L12 Ni3Ge [Pm-3m] by MS-B86bl -> DOS within ~0.2 eV of EF 0.593 states/eV per atom, mean carrier speed at the Fermi energy 1.562 10⁵ m/s
BaAg2SbSi [I4mm] by hybrid DFT (HSE06) -> theoretical VBM–CBM gap 0.00 eV
Mg2TiAu2Ga2 [R-3m] by SCAN+rVV10 -> DOS within ~0.2 eV of EF 0.482 states/eV per atom
WAlS4 [Pmmm] by hybrid DFT (HSE06) -> theoretical VBM–CBM gap 0.00 eV
FeIn3 [P42/mnm], in the unit cell of RuIn3 by DFT (r2SCAN) -> average nearest-neighbor distance 2.700 Å, average distance from the Fe site to its 9 nearest neighbors 2.732 Å
MgAsF5 [Immm] by DFT-PBEsol (remark: doubtful) -> mh* (harmonic average over directions) 1.940 m_0
ordered Hf0.75Ti0.25S2, two-dimensional (2D) nanosheet, isotropic in-plane strain of -1.5% by HISS -> theoretical VBM–CBM gap 1.84 eV
Sr2Cu2O5 [Pbam], -3% [001] uniaxial strain by AM05 -> DOS within ~0.4 eV of EF 0.511 states/eV per atom
ZrTiGe2O8 [I-4], +1.2% biaxial strain in the (001) plane by SevenNet-0 (machine-learned potential) -> energy relative to the unstrained structure 3.719 meV/atom, ⟨σ∥⟩ (tension positive) 4.736 GPa
TaV2Mo3 [I4/mmm], in the unit cell of TaNb2Mo3 by optB88-vdW -> DOS within ~0.4 eV of EF 0.954 states/eV per atom
PtCuF4 [Immm] by hybrid DFT (HSE06) -> theoretical VBM–CBM gap 0.00 eV
C6H6IP [P21/m], -2.4% [010] uniaxial strain by HSE06+D3 -> longest P bond length in the first coordination shell 1.722 Å
Li4Sc2Al2Se3S5 [P1] by hybrid DFT (HSE06) -> theoretical VBM–CBM gap 3.85 eV
GaBr2I [C2/m], P = 4 GPa by rev-vdW-DF2 -> theoretical minimum direct energy gap 2.384 eV
PtLi [Pmmn] by DFT (r2SCAN) -> DOS within ~0.2 eV of EF 0.516 states/eV per atom, mean carrier speed at the Fermi energy 4.761 10⁵ m/s
KLaSn2O6 [P4/mmm] by vdW-DF-cx -> bulk modulus K 148 GPa
MnPd4CuGa2 [P4/mmm], P = 6 GPa by DFT-PBEsol -> theoretical VBM–CBM gap 0.00 eV
C16H6F4N2O2 [P21/c] by HISS -> theoretical minimum direct energy gap 1.917 eV
Ta4FeP [P4/mcc], ε_biax = -1.2% in the (001) plane by DFT-PBEsol -> spectral reflectance at 589 nm 55.45 %, index of refraction at 589 nm 4.379, extinction coefficient at 589 nm 3.222, index of refraction at 193 nm 2.052, extinction coefficient at 193 nm 2.493
Ba2NiI [P21/m] by PET-OMat-S (machine-learned potential) (remark: without LO-TO splitting) -> highest-frequency Γ mode without LO–TO splitting 196 1/cm
Mn6FeGaO2 [Fm-3m] by revTPSS -> magnetization M 2.22 μ_B/atom
Pb4MgS2Se3 [R-3m] by hybrid DFT (HSE06) -> E_f -0.73 eV/atom
thallium antimony telluride [R-3m], P = 1.5 GPa by hybrid DFT (HSE06) -> theoretical minimum direct energy gap 0.273 eV
W3Au [Pm-3n], +0.8% [111] uniaxial strain by DFT-PBEsol -> energy relative to the unstrained structure 0.304 meV/atom, longitudinal stress in uniaxial tension (+) or compression (−) 0.937 GPa
InAlW2O8 [P-3m1] by DFT-PBEsol (remark: without LO-TO splitting) -> highest-frequency Γ mode without LO–TO splitting 1024 1/cm
Cs3O4F [I4/mmm], at 4 GPa by SCAN+rVV10 -> theoretical VBM–CBM gap 0.00 eV
niobium trialuminide [Pmm2] by rSCAN (remark: doubtful: it includes the strain energy of another functional's geometry) -> relative total energy (Pm-3m phase taken as zero) 45.35 meV/atom
NbWMn4 [P-3m1], ε_biax = +1% in the (0001) plane by hybrid DFT (HSE06) -> average volume per atom 12.4 Å^3/atom
Cr3Co [Pm-3n] by DFT (r2SCAN) -> DOS within ~0.2 eV of EF 0.815 states/eV per atom, spin polarization near the Fermi level 7.55 %, maximum spin magnetic moment on a single atom 1.469 μ_B
barium manganese arsenide [I4/mmm] by SCAN -> theoretical VBM–CBM gap 0.20 eV; vs expt.: band gap = 0.86 eV (single crystal, infrared transmission)
La3Cd2Sn2 [Immm] by DFT (r2SCAN) -> DOS within ~0.2 eV of EF 0.793 states/eV per atom
BaSrZn4O6 [C2/m] by GW (G0W0 from HSE06) -> theoretical VBM–CBM gap 3.28 eV